DFT results

Tl$_2$TeI$_6$ (P2$_1$/c)
functional: HSE
average volume per atom: 43.8 A^3/atom
experiment: volume = 40.12 Å³/atom (diffraction)

Rb$_2$AgVS$_4$ (Fddd)
functional: GGA-PBEsol
unit-cell edge length a: 5.704 Å
b: 13.326 Å
c-axis length: 23.022 Å
experiment: a = 5.82, b = 13.359, c = 23.184 Å (diffraction, on the paper's own axes)

orthorhombic α-CuSCN, single point on the r2SCAN geometry
functional: HSE06 with spin-orbit coupling
theoretical electronic band gap: 3.66 eV
experiment: CuSCN (phase not stated): band gap = 3.4 eV (p-type)

ZrGeO$_4$ (I4$_1$/a)
functional: BEEF-vdW
bulk modulus: 197 GPa
experiment: bulk modulus = 238 GPa (high-pressure angle-dispersive powder X-ray diffraction)